Calculated properties

crystal	symmetry	system	measured	theory	remark	result
MnP-type NiSi	Pnma	+1% uniaxial strain along [010], other dimensions held	unstrained NiSi (Pnma): band gap = 0 eV (a metal, no gap)	MS2	-	computed band gap 0.00 eV
GeO6Si2	C222, orthorhombic	(001)-plane biaxial strain: -1%	-	rigid-ion Morse (force field)	-	energy relative to the unstrained cell 1.225 meV/atom; mean in-plane stress, positive in tension -1.324 GPa
Sc2Ge2Te5	P-3m1	at 6 GPa	-	GLLB-SC	-	hole mass (harmonic mean over directions) 0.160 m_e
BaCFeO2	P4/mmm, tetragonal	-	-	vdW-DF-C09	-	volume 12.4 Å³/atom
Li2YBiS4	C2/m	-	-	revPBE	-	bulk modulus 42 GPa
HfSe2	Fm-3m	-	-	PBE	-	volume 23.5 Å³/atom
CuInO8W2	C2/c, monoclinic	[001], [010] shear strain component = +6.75%	-	PBEsol	doubtful	mean electron mass 1.05 m_e
K2NiF4-type O4RuSr2	-	(001)-plane biaxial strain: -4.5%, cell clamped out of plane	-	PBEsol	-	density of states within about 0.2 eV of the Fermi level 0.343 states/eV per atom; energy relative to the unstrained cell 83.56 meV/atom; mean in-plane stress, positive in tension -25.37 GPa
CdGaIn3O8Zn	R3m, rhombohedral	-	-	PBE	-	computed smallest direct gap 1.329 eV
Co7Ge4	P-6m2, hexagonal	(0001)-plane biaxial strain: +1%	-	LDA	-	net moment 0.20 μB/atom
MnO4Ti	Cmmm, orthorhombic	-	-	LDA	not the ground state	density 4.859 g/cm³; mean distance to the nearest neighbour 1.878 Å; lattice constant a 6.275 Å; lattice constant b 6.327 Å; lattice constant c 2.872 Å; mean distance from the Ti site to its 6 nearest neighbours 1.931 Å
CFKO3Sr	P-6m2, hexagonal	(0001)-plane biaxial strain: +2%, cell clamped out of plane	-	PBE	doubtful	hole mass (harmonic mean over directions) 2.124 m_e
MgO6Zn5	P-4m2, tetragonal	-1.5% uniaxial deformation along [100]	-	PET-OMAD-S (machine-learned potential)	-	energy relative to the unstrained cell 0.986 meV/atom; uniaxial stress, positive in tension -1.772 GPa
AlIrNiPt	R3m, rhombohedral	-	-	LDA	doubtful: it includes the strain energy of another functional's geometry	energy of formation -0.22 eV/atom
Cd2Bi	P63/mmc	at 1.5 GPa	-	PBE	-	computed band gap 0.00 eV
Ga6SeS5	Cm	+2% biaxial strain in the (100) plane	-	PBE+D3(BJ)	-	lattice constant a 15.67 Å; lattice constant b 3.719 Å; lattice constant c 11.67 Å; density 3.988 g/cm³; mean distance to the nearest neighbour 2.373 Å; shortest distance from Ga to its first shell of neighbours 2.352 Å
BaPI	Cc	+2.4% biaxial strain in the (100) plane	-	HSE06@PBE	-	computed smallest direct gap 0.970 eV
TaMn3Zn4	Cmmm	-	-	PBEsol	-	longest distance from Ta to its first shell of neighbours 2.777 Å
antiperovskite CCo3Sn	-	(001)-plane biaxial strain: -2.4%	-	PBEsol	-	density of states within about 0.2 eV of the Fermi level 0.854 states/eV per atom; spin polarisation near the Fermi level -0.82 %; largest spin moment on one atom 0.564 μB
CoPt2Al	P3m1	at 10 GPa	-	PBEsol	-	density of states within about 0.2 eV of the Fermi level 0.967 states/eV per atom; mean Fermi velocity 3.114 10⁵ m/s; spin polarisation near the Fermi level -41.27 %; largest spin moment on one atom 1.088 μB
Ge3O8Sn	Cmmm, orthorhombic	-2.4% uniaxial deformation along [010]	-	rigid-ion Morse (force field)	-	volume 9.8 Å³/atom
NbSi2Ti	Cmmm, orthorhombic	in the HfTiSi2 lattice	-	PBEsol	doubtful	mean Fermi velocity 3.889 10⁵ m/s
TeZn	-	-	Poisson's ratio = 0.31, longitudinal speed of sound = 3.8 km/s (298 K), Debye temperature = 225 K (from low-temperature elastic constants, on a single crystal)	PBEsol	-	Poisson's ratio (Hill average) 0.293; longitudinal speed of sound in a polycrystal 3.807 km/s; transverse speed of sound in a polycrystal 2.060 km/s; elastic Debye temperature 225.9 K
WMoSe4	-	sheet, -2% biaxial strain in its plane	-	GFN1-xTB (tight binding)	-	mean electron mass 0.71 m_e
Cr2InO8Sr3	Pmm2, orthorhombic	-	-	PBE+U	-	volume 13.3 Å³/atom
GeO4Sn	Cmmm, orthorhombic	-	-	PET-OMat-S (machine-learned potential)	-	volume 11.2 Å³/atom
baddeleyite-type TiO2	P21/c	-	volume = 8.68 Å³/atom (diffraction)	r²SCAN+rVV10	-	volume 9.6 Å³/atom
CaCd2Mg2Se6Zn	Cm, monoclinic	-	-	PBEsol	-	energy of formation -0.97 eV/atom
Te	P3_121, trigonal	-	volume = 33.99 Å³/atom (diffraction)	r2SCAN	-	volume 36.1 Å³/atom
6H-CdI2	P-3m1, trigonal	(0001)-plane biaxial strain: -1.5%	CdI2 (P63mc): smallest direct gap = 3.8 eV (at an unstated temperature, by optical reflectivity, on a single crystal)	PBE+D3	-	computed smallest direct gap 2.273 eV
rock salt CdSe	-	-	bulk modulus = 74 GPa (6-coordinate, high-pressure phase)	PET-OMat-S (machine-learned potential)	-	bulk modulus 62 GPa
CdI2-type I2Mg	P-3m1, trigonal	[1-100], [11-20] shear strain component = +2.25%	-	HSE06@PBE	-	computed smallest direct gap 4.714 eV